Calculated properties

cubic SnZnCa (110) [#216], 11.7-Å-thick slab by vdW-DF-cx → E_vac − EF 3.66 eV
tetragonal Rh2YAs2 [#129] by OFR2 → N(E) within ~0.2 eV of EF 0.603 states/eV per atom
GaVO4 [P2/c] by B1WC → calculated band-gap energy 2.82 eV
monoclinic SnBa2SiGe2 [#7] by vdW-DF2 (remark: doubtful: it includes the strain energy of another functional's geometry) → formation energy per atom -0.43 eV/atom
orthorhombic Sn2CaTe3 (100) [#71], 11.2-Å-thick slab by PBEsol → electron affinity (EA) 3.81 eV
trigonal W7V2 (10-10) [#164], 7.6-Å-thick slab by HSE06 → calculated band-gap energy 0.00 eV
α-cristobalite germanium dioxide (100) [#92], 10.0-Å-thick slab by PBEsol → surface energy per unit area 0.47 J m-2
Hf2NiGe2 [C2/m], (010) surface, 5.9 Å film by BLYP → N(E) within ~0.2 eV of EF 0.862 states/eV per atom
B-tantalum pentoxide by HSE06 → closest atom–atom distance 1.834 Å
tetragonal Ga3ZnPt4La2 [#115], V_Pt[0] center (site 2 of 3), relative to the pure elements, supercell of 30 atoms by PET-OMAD-S (machine-learned potential) → formation enthalpy 1.82 eV
rhombohedral TaLaBa2O6 [#148] by GW (G₀W₀@r2SCAN) → calculated max. energy gap near EF 5.214 eV, calculated energy of the lowest unoccupied state relative to the highest occupied state 5.214 eV
Pd4Ag3 [Immm] by SevenNet-l3i5 (machine-learned potential) → V/N 16.4 A^3/atom
orthorhombic Pd2Se3 [#63], sheet, 2-layer slab by GW (G₀W₀@r2SCAN) → calculated minimum direct energy gap 1.168 eV
ScPdP [P31m], Pt substituting for Pd, 1 in 9 by HISS (remark: doubtful: the average over energy may be far from the value at the Fermi level itself, and can even change the other way) → N(E) within ~0.4 eV of EF 0.099 states/eV per atom
triclinic HgCd5S2Se4 [#1] by Stillinger-Weber (force field) → V/N 26.8 A^3/atom
o-silicon diphosphide [#62], sheet, number of layers: 1 by rVV10 → hole effective mass (harmonic mean over directions) 1.650 m_e
monoclinic MgGe2I6 [#12], sheet, 2-layer slab by r2SCAN+rVV10 → average distance from each atom to its closest neighbor 2.958 Å, vertical distance between the top and bottom atoms 10.48 Å, mean layer spacing 6.939 Å
B2 cobalt aluminide [#221], Cd_Al center, site fraction 1/16 by rev-vdW-DF2 (remark: doubtful: it includes the strain energy of another functional's geometry) → substitutional energy 2.54 eV
HfTiAg2 [Cmm2] by PET-OMat-S (machine-learned potential) → V/N 18.4 A^3/atom
MgRuCoSi [F-43m] by BEEF-vdW (remark: doubtful: it includes the strain energy of another functional's geometry) → formation energy per atom -0.32 eV/atom
Ta2CN [P-6m2] by vdW-DF-cx → N(E) within ~0.4 eV of EF 0.506 states/eV per atom
C15 TiCo2 [Fd-3m], Be substituting for Co, 1 in 16 by PBEsol → substitutional energy -0.29 eV
K3BAs2 [C2/c], Te substituting for As, 1 in 8 by PBEsol → calculated energy of the lowest unoccupied state relative to the highest occupied state 0.180 eV
trigonal BiInAu [#156], Ga_In center (site 1 of 3), site fraction 1/12 by r2SCAN → substitutional energy 0.22 eV
monoclinic Sc5AsSe5 (100) [#12], 11.4-Å-thick slab by r2SCAN → surface energy per unit area 1.32 J m-2
trigonal Sn6CuAu3Ni2 [#162], Zn_Au center (next to 2 Ni and 6 Sn), site fraction 1/9 by HSE06 → N(E) within ~0.4 eV of EF 0.315 states/eV per atom
monoclinic In2Cu2Te3S [#5] by PET-OMat-S (machine-learned potential) → formation energy per atom -0.32 eV/atom
tetragonal NiLaSiN (100) [#129], 9.5-Å-thick slab by r2SCAN+rVV10 → E_vac − EF 3.10 eV
SnSb3 [R-3m] by PBEsol → N(E) within ~0.4 eV of EF 0.396 states/eV per atom
rhombohedral Sn2S3 (tin sesquisulfide) [#148] by LDA → formation energy per atom -0.55 eV/atom [measured: Sn2S3 (Pnma): formation enthalpy = -254.5 kJ/mol (powder, 298 K, Knudsen effusion mass loss)]
orthorhombic GaHg2Cu5 [#69] by PET-OMAD-S (machine-learned potential) (remark: doubtful) → V/N 13.9 A^3/atom
rhombohedral B7P2As3Sb2 [#160], Ge_P center (site 1 of 2), site fraction 1/6 by LDA → calculated max. energy gap near EF 0.653 eV, calculated energy of the lowest unoccupied state relative to the highest occupied state 0.000 eV